Computed values

Compound & Space group & System & observed & Functional & Remark & Result \\
\hline
C1 N1 Ti1 V1 & No. 123 & - & - & PBEsol & without LO-TO splitting & ω$_{max}$(Γ) 657 cm⁻¹ \\
Ge1 Hf1 O8 Zr2 & No. 10 & - & - & PBEsol & - & electron band mass 0.63 m_e \\
Ag2SiF6 & Fm-3m & - & - & PBEsol & without LO-TO splitting & ω$_{max}$(Γ) 711 cm⁻¹ \\
ordered InSe$_{0.5}$S$_{0.5}$ & No. 156 & P3m1-ordered, unlike-pair fraction 33% & - & PBE+D3(BJ) & - & mean atomic volume 27.9 Å³ per atom \\
Nb1 Se3 Te1 W1 & No. 156 & (0001) plane strained biaxially by +3% & - & PBE & - & DOS within ~0.2 eV of E$_{F}$ 0.555 states/eV per atom \\
SiC & C2/m & - & SiC (R3m): volume = 10.35 Å³/atom (diffraction) & PBEsol & - & mean atomic volume 10.7 Å³ per atom \\
Ga2BiSb3Te9 & - & sheet & - & PBEsol & - & computed energy band gap 0.28 eV \\
ordered Sn$_{0.25}$Si$_{0.25}$Ge$_{0.5}$ & No. 156 & - & - & LDA & - & ΔE$_{f}$ 0.10 eV/atom \\
Ge1 In2 Mg1 O6 & No. 146 & same cell size and shape as CdIn$_{2}$GeO$_{6}$ & - & PBEsol & - & computed energy band gap 1.50 eV \\
Cu1 O3 Sr2 & No. 71 & - & volume = 14.54 Å³/atom (diffraction) & PBE & - & mean atomic volume 14.9 Å³ per atom \\
Cs2AgBiIBr5 & I4mm & at 6 GPa & - & PBEsol & - & hole conductivity effective mass (directional harmonic mean) 0.248 m_e \\
Al3 C3 Sc1 & No. 194 & - & volume = 11.68 Å³/atom (diffraction) & PET-MAD-S 1.6 (machine-learned potential) & - & mean atomic volume 11.6 Å³ per atom \\
Mg2 Se3 Te1 Zn2 & No. 6 & - & - & HSE06 & - & computed minimum direct band gap 2.445 eV \\
Ge1 Si10 Sn1 & No. 8 & (001) plane strained biaxially by -1.2% & - & GFN1-xTB (tight binding) & - & computed energy band gap 0.19 eV \\
FePt2Ni9 & P4/mmm & +3% biaxial strain in the (110) plane & - & LDA (VWN) & - & computed energy band gap 0.00 eV \\
Bi1 Sb1 Se3 & - & two-dimensional (2D) nanosheet & - & r2SCAN & - & ΔE$_{f}$ -0.32 eV/atom \\